First-principles data

crystal, symmetry, case, functional, mean atomic volume [Å³ per atom], expt.
tetragonal Au2TaTi5, No. 115, -, DFT-LDA, 15.8, -
monoclinic Y6C2NO3, No. 12, P = 2 GPa, r2SCAN-L, 14.6, -
hexagonal Ta3InB8, No. 191, -, BLYP, 11.3, -
monoclinic ordered ZnGaSnSb2.5As0.5, No. 5, -, PET-OMat-S (machine-learned potential), 30.9, -
orthorhombic Al5Hf, No. 65, under uniaxial strain of +2% in the [001] direction, vdW-DF-cx, 16.9, -
rhombohedral Mg4Hg3Se7, No. 146, -, GGA-PBEsol, 27.2, -
rhombohedral Au3Pt2, No. 166, -2% (0001) biaxial strain, GGA-PBEsol, 15.8, -
trigonal cesium zirconium chloride (Cs2ZrCl6), No. 164, under uniaxial strain of +0.5% in the [1-100] direction, r2SCAN meta-GGA, 31.5, unstrained Cs2ZrCl6 (Fm-3m): volume 31.50 Å³/atom (diffraction)
monoclinic InSc2Y3N6, No. 12, -, MACE-MPA-0 (machine-learned potential), 13.4, -
orthorhombic InCs2As, No. 38, -, PBEsol+D3(BJ), 39.2, -
monoclinic ordered Al0.5In0.25Ga0.25Te0.5Se0.25S0.25, No. 8, -, HSE06+D3(BJ), 27.3, -
monoclinic ordered BaRhSi1.5Ge1.5, No. 5, under uniaxial strain of -1.5% in the [001] direction, GGA-PBEsol, 19.6, -
orthorhombic Bi2CsF7, No. 65, under uniaxial strain of +1.5% in the [001] direction, optB88-vdW, 20.4, -
BaSrSi4, C2221, -, r2SCAN meta-GGA, 24.4, -
tetragonal Pb2BeMgAs4, No. 82, -, PET-OMAD-S (machine-learned potential), 25.7, -
tetragonal AuCs2Cl, No. 123, -, GGA-PBEsol, 35.1, -
orthorhombic ordered Si0.5Ge0.5O2, No. 20, -, GGA-PBEsol, 14.6, -
tetragonal CuPdScGe2, No. 119, -, DFT-LDA, 15.7, -
orthorhombic PtRu, No. 51, -, HSE06 hybrid DFT, 14.2, -
orthorhombic ordered GaP0.6As0.4, No. 44, -, GFN1-xTB (tight binding), 23.0, -
tetragonal AgKBr2, No. 129, -, PBEsol+D3(BJ), 29.7, -
CdHgZn2Se4, P3m1, -, Stillinger-Weber (force field), 25.2, -
CsBr2, C2/m, -, GGA-PBEsol, 43.0, -
hexagonal SnAu4La, No. 191, -, r2SCAN meta-GGA, 22.3, -
trigonal Cu2Ca3, No. 164, -, GGA-PBEsol, 25.7, -
Co2HfGa, P4/mmm, -, r2SCAN meta-GGA, 13.4, -
tetragonal Zn3IrSc4, No. 123, -, GGA-PBEsol, 17.4, -
tetragonal strontium aluminum niobate (Sr2AlNbO6), No. 87, -, GGA-PBEsol, 11.7, -
rhombohedral Al3PtLa2, No. 166, -, BEEF-vdW, 21.5, -
NbSi3CGe3, Pmm2, -, HSE06 hybrid DFT, 18.9, -
monoclinic Rb5HBr3F, No. 8, -, r2SCAN meta-GGA, 34.8, -
RbAlPH, P63mc, -3% biaxial strain in the (0001) plane, rev-vdW-DF2, 21.0, -